Computed values

MgAsP (C222, No. 21), [001], [010] shear strain component = +1.5% / HSE06 hybrid DFT / theoretical band-gap energy: 1.76 eV
Na2Li2IrO4 (C2/m, No. 12) / optB88-vdW (remark: doubtful: it includes the strain energy of another functional's geometry) / E_f: -1.69 eV per atom
Ge2H4O2SSe (Pc, No. 7), at 1 gigapascals / r2SCAN+D3(BJ)-ATM / directionally averaged hole effective mass (harmonic mean): 1.010 m₀
Pt5Ni2 (I4/mmm, No. 139) / PBEsol+DMFT / largest persistent d-electron local moment in the paramagnet: 0.352 μ_B / highest instantaneous on-site magnetic moment of the d electrons: 1.042 μ_B / quasiparticle mass enhancement: 1.425
Pb3ZrTiRuO9 (Amm2) / r2SCAN meta-GGA / atomic volume: 13.2 Å^3/atom
Ga2B3NP4 (R3m, No. 160) / revTPSS (remark: doubtful: it includes the strain energy of another functional's geometry) / E_f: 0.10 eV per atom
3R-WS2 (R3m, No. 160) / GFN1-xTB (tight binding) (remark: doubtful: it relaxed to a cell whose proportions differ from the given one's by over 8%) / directionally averaged hole effective mass (harmonic mean): 0.601 m₀ [experimental value: WS2 (single layer, P63/mmc): hole mass = 0.4 m_e (monolayer, film, 110 K, ARPES)]
Cu4FeSi2S7 (C2, No. 5) / MACE-MPA-0 (machine-learned potential) (remark: not the ground state) / GH: 30.55 GPa / Young's modulus (Voigt–Reuss–Hill average): 80.81 GPa / Poisson's ratio (Hill): 0.323 / polycrystalline P-wave velocity: 5.485 km/s / S-wave velocity of the polycrystalline material: 2.807 km/s / Debye temperature from elastic wave velocities: 356.8 K
cubic perovskite NaTaO3 / DD-r2SCANH / theoretical direct gap Eg,dir: 5.068 eV [experimental value: NaTaO3 (orthorhombic perovskite, Pnma): band gap = 4.0 eV]
Ba3N (Cmme, No. 67) / DFT (PBEsol) / atomic volume: 39.5 Å^3/atom
TaPt2S3Se3 (Cm, No. 8), (100) plane strained biaxially by +1.2% / r2SCAN+D3(BJ) / largest Ta–ligand distance in the first coordination shell: 3.039 Å / perpendicular strain ε⊥ along the (100) normal: -1.293 %
Pb5S2Se2Te (C2/m, No. 12), under uniaxial strain of -2.25% in the [010] direction, other dimensions fixed / PET-OMAD-S (machine-learned potential) / E(ε) − E(0): 6.048 meV/atom / uniaxial stress (tension positive): -3.172 GPa
In3Al2N3Sb2 (Imm2) / WC / density of states within about 0.2 eV of the Fermi energy: 0.183 states/eV per atom
Ni4Sn3Sb (C2/c, No. 15) / optPBE-vdW (remark: doubtful: it includes the strain energy of another functional's geometry) / energy relative to the ordered Pmm2 structure: -0.545 meV/atom
Al2TaPO8 (Cmmm, No. 65), at 6 gigapascals / PET-OMat-S (machine-learned potential) / atomic volume: 9.2 Å^3/atom
Sn2Hg3Se2Te3 (Imm2, No. 44) / DFT (PBEsol) / E_f: -0.19 eV per atom